formula; space group; case; method; mean atomic volume [Å^3/atom]; experiment
InN; -; under an applied pressure of 10 GPa; DFT (PBEsol); 14.4; InN (P63mc) at ambient pressure: volume 15.39 Å³/atom (diffraction)
ZnTe; F-43m; -; PET-OMAD-S (machine-learned potential); 28.0; volume 28.22 Å³/atom (diffraction)
Mg₂SiGeO₆; R3, no. 146; -; PET-OMAD-S (machine-learned potential); 9.3; -
Zn2SeTe; P-4m2; at 6 GPa; Stillinger-Weber (force field); 23.9; -